Calculated properties

Within DFT-PBEsol, the scandium indium nitride Sc2InN3 (P-3m1) is found to have a formation energy of -1.32 eV atom⁻¹.
BaSiF6 (Fm-3m) was studied in DFT-PBEsol, where its formation energy equals -3.54 eV atom⁻¹. Measurements on BaSiF6 (R-3m) find a formation enthalpy of -2894 kJ/mol (298 K).
Within MS2, CaLi2AlS4 (I-42m) (remark: doubtful: it includes the strain energy of another functional's geometry) is found to have a formation energy of -1.38 eV atom⁻¹.
the barium strontium telluride Ba4SrTe5 (R-3m) was studied in PET-OMat-S (machine-learned potential), where its formation energy equals -1.78 eV atom⁻¹.
Within BEEF-vdW, Sb2Se2BrCl (Cm) is found to have a formation energy of -0.56 eV atom⁻¹.
Ni5GeSi (P4/mmm) was studied in PET-OMat-S (machine-learned potential), where its formation energy equals -0.33 eV atom⁻¹.
Within MS2, LaLu2F3At6 (Cm) (remark: doubtful: it includes the strain energy of another functional's geometry) is found to have a formation energy of -2.25 eV atom⁻¹.
MgTeO4 (I-4) was studied in DFT-r2SCAN, where its formation energy equals -1.52 eV atom⁻¹.
the cesium rubidium indium bromide CsRbInBr5 (Pmmm) was studied in DFT-HSE06, where its formation energy equals -1.52 eV atom⁻¹.
the magnesium zinc sulfide MgZn3S4 (Amm2) was studied in r2SCAN-L, where its formation energy equals -1.10 eV atom⁻¹.
Within SCAN+rVV10, BiSb3Se6 (Pm) is found to have a formation energy of -0.26 eV atom⁻¹.
LaCu2Sn3 (P6/mmm) was studied in DFT-r2SCAN, where its formation energy equals -0.20 eV atom⁻¹.
Ac2SH4 (R-3m) was studied in DFT-HSE06 (remark: doubtful: it includes the strain energy of another functional's geometry), where its formation energy equals -1.14 eV atom⁻¹.
the tin platinum selenide SnPt2Se6 (C2/m) was studied in optB88-vdW (remark: doubtful: it includes the strain energy of another functional's geometry), where its formation energy equals -0.38 eV atom⁻¹.
Within PET-OMat-S (machine-learned potential), C2Si3 (C2/m) is found to have a formation energy of 0.29 eV atom⁻¹.
the La-Ga compound LaGa2 (Fd-3m) was studied in DFT-PBEsol, where its formation energy equals -0.63 eV atom⁻¹. Experimentally, LaGa2 (P6/mmm) has a formation enthalpy of -207 kJ/mol (298.15 K, liquid gallium solution calorimetry).
Within DFT-HSE06, the La-Pd-Pt compound LaPd4Pt (Cmmm) is found to have a formation energy of -0.75 eV atom⁻¹.
Within DFT-r2SCAN, Na2H2SSe (Pm) is found to have a formation energy of -0.76 eV atom⁻¹.
Within DFT-HSE06, the Mo-Ru-Al compound Mo2RuAl (Immm) is found to have a formation energy of -0.36 eV atom⁻¹.
Within DFT (LDA), the tin platinum telluride SnPtTe4 (Imma) is found to have a formation energy of -0.21 eV atom⁻¹.
alpha-Mg2C3 was studied in PET-OMat-S (machine-learned potential), where its formation energy equals 0.10 eV atom⁻¹. In experiments on it, the formation enthalpy is 79.5 kJ/mol, or 0.165 eV/atom (298 K).
Within PET-OMat-S (machine-learned potential), the Mg-Ni compound Mg5Ni (P4/mmm) is found to have a formation energy of -0.05 eV atom⁻¹.
AgHTe (P21/m) was studied in optB88-vdW, where its formation energy equals 0.12 eV atom⁻¹.
chalcopyrite MgSiN2 was studied in DFT-PBEsol, where its formation energy equals -1.29 eV atom⁻¹.